Computed values

Formula & Space group & System & Functional & Remark & Highest phonon wavenumber at q = 0 (without LO–TO splitting) [cm-1] & expt. \\
\hline
rocksalt gallium monoarsenide & Fm-3m, #225 & fixed AlAs cell & PBEsol & doubtful; without LO-TO splitting & 149 & unstrained GaAs (F-43m): highest zone-centre phonon = 269 cm⁻¹ (far-infrared ellipsometry) \\
hexagonal close-packed elemental tin & - & at a pressure of 3 GPa & BLYP & without LO-TO splitting & 96 & Sn (β-Sn, I41/amd) at ambient pressure: highest zone-centre phonon = 132.5 cm⁻¹ (Γ5 mode, neutron scattering) \\
HfOs & Pm-3m, #221 & ε_biax = -1% in the (111) plane & rev-vdW-DF2 & without LO-TO splitting & 161 & - \\
HfSiGeO6 & P2, #3 & - & MACE-MPA-0 (machine-learned potential) & without LO-TO splitting & 997 & - \\
Ta2NbPO10 & Amm2 & - & PET-MAD-S 1.6 (machine-learned potential) & without LO-TO splitting & 1071 & - \\
AgCu2Al & R3m, #160 & - & MACE-MPA-0 (machine-learned potential) & without LO-TO splitting & 260 & - \\
IrCo3Si4 & R3 & -3% biaxial strain in the (0001) plane, other dimensions held & MACE-MPA-0 (machine-learned potential) & without LO-TO splitting & 469 & - \\
AlGaMgSe4 & R3m, #160 & - & MACE-MPA-0 (machine-learned potential) & without LO-TO splitting & 340 & - \\
zinc germanium dinitride (ZnGeN2) & R3m, #160 & fixed ZnSiN2 cell & PET-MAD-S 1.6+D3(BJ) (machine-learned potential) & without LO-TO splitting & 891 & unstrained ZnGeN2 (Pna21): highest zone-centre phonon = 785.9 cm⁻¹ (single crystal, polarized micro-Raman) \\
K2PtC2 & P-3m1, #164 & ε_biax = +4.5% in the (11-20) plane & r2SCAN & without LO-TO splitting & 1728 & unstrained K2PtC2 (P-3m1): highest zone-centre phonon = 1840 cm⁻¹ (powder, Raman) \\
Mg2Hg3SeTe4 & Imm2, #44 & - & PET-MAD-S 1.6 (machine-learned potential) & without LO-TO splitting & 270 & - \\
ZrWO5 & I4mm & - & PET-OMat-S (machine-learned potential) & without LO-TO splitting & 977 & - \\
ScGaAs2O8 & P-4, #81 & - & MACE-MPA-0 (machine-learned potential) & without LO-TO splitting & 929 & - \\
NaBiGe2P4 & I-4, #82 & - & PET-OMat-S (machine-learned potential) & without LO-TO splitting & 367 & - \\
β-LiPb & Pm-3m, #221 & - & PET-OMAD-S (machine-learned potential) & without LO-TO splitting & 248 & - \\
titanium(IV) oxide-II & - & - & r2SCAN & without LO-TO splitting & 817 & TiO2 (rutile, P42/mnm): highest zone-centre phonon = 24.78 THz (B2g mode, Raman scattering) \\
NaCl-type caesium fluoride & - & ε_biax = +3% in the (001) plane, all other strains zero & MACE-MPA-0 (machine-learned potential) & without LO-TO splitting & 99 & CsF (Fm-3m): highest zone-centre phonon = 127 cm⁻¹ (film, far-infrared transmission) \\
platinum disulphide (PtS2) & P-3m1, #164 & ε_biax = -1.6% in the (0001) plane & LDA & without LO-TO splitting & 342 & PtS2 (P-3m1): highest zone-centre phonon = 343 cm⁻¹ (film, Raman) \\
VHfSi2 & Pmmm, #47 & - & LDA & without LO-TO splitting & 390 & - \\
LiI & Fm-3m & at 3 GPa & PET-OMat-S (machine-learned potential) & without LO-TO splitting & 190 & LiI (Fm-3m): highest zone-centre phonon = 144 cm⁻¹ (film, far-infrared transmission) \\
tantalum(IV) oxide (TaO2) & - & 2D sheet & SevenNet-l3i5 (machine-learned potential) & without LO-TO splitting & 641 & - \\
WO3 & Pm-3m & - & PBE & without LO-TO splitting & 549 & - \\
bismuth arsenide (BiAs) & R3m, #160 & - & rVV10 & without LO-TO splitting & 153 & - \\
indium orthoarsenate (InAsO4) & Cmcm, #63 & - & PBE & without LO-TO splitting & 804 & - \\